Computed values

Calculations on a 2D sheet of monoclinic yttrium gallium iodide YGaI4 (space group C2/m) (1 layer thick) with TASK yield an electron affinity of 3.15 eV. Calculations on Hf4Zr3C2N5 (space group Cm) with DFT-r2SCAN yield a density of states within about 0.4 eV of the Fermi level of 0.265 states/eV per atom. With DFT-HSE06, we obtain for the (100) surface of LiSr2RuO6 (space group I4/m) (5.4 Å film) a largest spin moment on one atom of 1.012 μB. Calculations on Ag(Pd) in cubic TiPdZn2 intermetallic (space group F-43m) (on 1 of 8 sublattice sites) with MACE-MPA-0 (machine-learned potential) yield a substitution energy of 1.26 eV. With r2SCAN+D4, we obtain for a (10-11) slab of trigonal SrLa2 intermetallic (space group P-3m1) (film thickness 15.5 Å) a surface energy of 0.64 J/m². With DFT-HSE06, we obtain for Te(S) (2-fold site) in tetragonal CuPS3 (space group P42/mnm) (on 1 of 24 sublattice sites) a calculated widest gap near the Fermi level of 1.823 eV and a calculated gap between filled and empty levels of 1.823 eV. When undoped CuPS3 (P42/mnm) is measured, the band gap is 2.2 eV (298 K, UV-vis diffuse reflectance). With MACE-MPA-0 (machine-learned potential), we obtain for Sn substituting for Bi in Y2BiO2 (space group I4/mmm) (1 in 5) a substitution energy of 0.41 eV. Calculations on rhombohedral CsRbScAgF6 (space group R3) with DFT-PBEsol yield a volume of 17.4 Å³ per atom. Calculations on the (100) surface of Cs3H2F (space group I4/mmm) (4.3 Å film) with DFT (LDA) yield an ionization potential of 2.83 eV. Calculations on a triclinic SbAlTe3(001) slab (space group P-1) (film thickness 21.5 Å) with N12-SX yield an electron affinity of 4.06 eV. Calculations on a slab model of the (10-10) surface of La3Pd6Zn2Al intermetallic (≈10-Å-thick layer with the outermost La substituted by Ce, indices in the ordered crystal's lattice basis) with DFT-PBEsol yield a calculated band gap of 0.00 eV. With HSE06+D3, we obtain for a 2D sheet of trigonal AlAsSiS (space group P3m1) (1 layer thick) a cleavage energy of 0.21 J/m². With TASK, we obtain for a slab model of the (010) surface of cadmium mercury telluride Cd2HgTe3 (parent-cubic {110} orientation, with a thickness of about 14 Å) an electron affinity of 3.58 eV. Calculations on O(N) in cubic calcium magnesium nitride Ca3MgN (space group Pm-3m) (on 1 of 7 sublattice sites) with DFT-HSE06 yield a density of states within about 0.4 eV of the Fermi level of 0.477 states/eV per atom. Calculations on BeHg3Te4 (space group I-42m) with PBEsol+D3(BJ) yield a calculated band gap of 0.00 eV. Calculations on Nb5C4N (space group R-3m) with SOGGA11 yield a density of states within about 0.4 eV of the Fermi level of 0.394 states/eV per atom. With SevenNet-0 (machine-learned potential), we obtain for neutral As(i) in tetragonal Cs2Sr2AsBi (space group P4mm) (24-atom supercell, elemental reference states) (remark: doubtful: it relaxed to a cell whose proportions differ from the given one's by over 8%) a formation energy of -0.13 eV. Calculations on neutral Va(K) (site 1 of 2) in monoclinic ordered KTa0.5Nb0.5O3 (space group Cm) (30-atom supercell, elemental reference states) with SevenNet-l3i5 (machine-learned potential) yield a formation energy of 3.97 eV. Calculations on a trigonal ordered In0.5Al1.5NP(11-20) slab (space group P3m1) (film thickness 8.8 Å) with DFT-PBEsol yield a surface energy of 0.13 J/m². Calculations on a neutral Ca vacancy in CaVB4 (space group P6/mmm) (24-atom cell, from the pure elements) with vdW-DF-C09 (remark: doubtful: it includes the strain energy of another functional's geometry) yield a formation energy of 1.95 eV. Calculations on Ga substituting for Sn in Mo6SnSe8 (space group R-3) (1 in 4) with DFT-HSE06 (remark: doubtful: the cell isn't fully relaxed) yield a substitution energy of 0.09 eV. Calculations on a neutral P vacancy (next to 4 Al) in GaAl4P2As3 (space group Imm2) (30-atom cell) with vdW-DF-C09 (remark: doubtful) yield a net spin moment of the cell of 0.495 μB and a largest spin moment on one atom of 0.080 μB. With DFT-HSE06, we obtain for YTiNbIr2 (space group I-4m2) a density of states within about 0.2 eV of the Fermi level of 0.539 states/eV per atom. Calculations on neutral Va(Mn) in monoclinic silver manganese oxide AgMnO2 (space group C2/m) (36-atom supercell, elemental reference states) with DFT-PBEsol (remark: not the ground state) yield a formation energy of 1.47 eV.